PBEsol predicts that tetragonal AgLiS (P4_2/mmc) has a highest zone-centre vibration of the computed cell of 373.8 cm⁻¹.

r2SCAN predicts that the (110) surface of YbH2 (Pnma) (4.4 Å film) (remark: 4f levels left out) has an electron affinity of 1.2 eV.

r2SCAN gives orthorhombic NbTiGe4 (F222) a lattice constant a of 5.015 Å, a lattice constant b of 8.675 Å, a lattice constant c of 8.820 Å, a density of 7.465 g/cm³, a mean distance to the nearest neighbour of 2.627 Å and a shortest distance between two atoms of 2.616 Å.

r2SCAN predicts that a (010)-oriented surface of orthorhombic ordered Hf0.5Ti0.5WO4 (Cmmm) (6.9-Å-thick slab) has a density of states within about 0.2 eV of the Fermi level of 0.491 states/eV per atom.

Experiment gives MoTe2 (P63/mmc) an optical gap of 1.1 eV (nanostructure, 1 layer, absorption spectrum). rev-vdW-DF2 predicts that an ultrathin sheet of hexagonal MoTe2 (number of layers: 2) has a calculated band gap of 1.0 eV.

LDA predicts that a (110)-oriented surface of tetragonal CrS2 (I-42d) (9.0-Å-thick slab) has a density of states within about 0.2 eV of the Fermi level of 0.372 states/eV per atom, a spin polarisation near the Fermi level of 93.75 % and a largest spin moment on one atom of 3.293 μB.

PW91 predicts that neutral F at an interstitial site in triclinic Cu2Ba4O3S3 (P1) (calculated in a cell of 36 atoms) has a calculated widest gap near the Fermi level of 0.389 eV and a calculated gap between filled and empty levels of 0.000 eV.

PBEsol gives the (110) surface of L10 PtNi (P4/mmm) (9.5 Å film) a density of states within about 0.2 eV of the Fermi level of 2.189 states/eV per atom.

rev-vdW-DF2 predicts that a sheet of BP (P63/mmc) (2 layers) has a cleavage energy of 0.4 J/m2.

r2SCAN predicts that ZrTaIr2Si2 (Pmn21) has a density of states within about 0.4 eV of the Fermi level of 0.445 states/eV per atom.

PW91 gives a (010)-oriented film of FeCo (slab thickness ca. 10 Å, Miller indices {110} in the underlying cubic lattice, Cu substitution at the outermost Fe positions) a density of states within about 0.2 eV of the Fermi level of 0.967 states/eV per atom, a spin polarisation near the Fermi level of -62.12 % and a largest spin moment on one atom of 2.648 μB.

PBE+D3(BJ) predicts that an ultrathin sheet of trigonal PtS2 (P-3m1) (number of layers: 2) has an electron affinity of 4.7 eV.

BLYP predicts that In3AlN4 (P3m1) has a volume of 15 Å³/atom.

PBE predicts that the (100) surface of Ga4AlSb5 (Imm2) (6.6 Å film) has a surface energy of 0.5 J/m2.

r2SCAN predicts that a (110)-oriented surface of rutile GeO2 (P4_2/mnm) (6.3-Å-thick slab) has an electron affinity of 6.2 eV.

PBEsol gives monoclinic Al2InN3 (Cm) a calculated widest gap near the Fermi level of 1.782 eV and a calculated gap between filled and empty levels of 1.782 eV.